With an optimally tuned hybrid with spin-orbit coupling, we obtain for ZnInAsTe (Pmm2) a calculated electronic band gap of 1.08 eV.
Calculations on tetragonal NiAsO4 (I41md, tetragonal) with r2SCANh yield a cell volume per atom of 9.2 Å^3/atom.
Calculations on the tetragonal MgIn(101) surface (P4/mmm, tetragonal) with r2SCAN+rVV10 yield a specific surface energy of 0.65 J/m^2.
With r2SCAN meta-GGA, we obtain for trigonal Sc2Rh3Sn (P-3m1, trigonal) a cell volume per atom of 16.4 Å^3/atom.
Calculations on an isolated Cl impurity in Ti2GaC MAX phase (P63/mmc, hexagonal) with r2SCAN meta-GGA yield a C-site substitutional solution enthalpy of Cl of -0.38 eV, a heat of solution of chlorine on the carbon sublattice at the solubility limit of 2.26 eV and a Cl_C defect relaxation volume ΔV_rel of 7.0 Å^3.
Calculations on trigonal Sr2Bi2S5 (P-3m1, trigonal) with r2SCAN+rVV10 yield a cell volume per atom of 26.6 Å^3/atom.
With DFT (PBEsol), we obtain for rhombohedral La3Ir2 (R-3, rhombohedral) a magnetic moment of 0.00 μB per atom.
Calculations on rhombohedral Y3GaO6 (R-3, rhombohedral) with HSE06 hybrid DFT yield a calculated Eg^dir of 6.16 eV. Experiment gives Y3GaO6 (Cmc21) a band gap of 5.49 eV (powder, UV-visible absorption).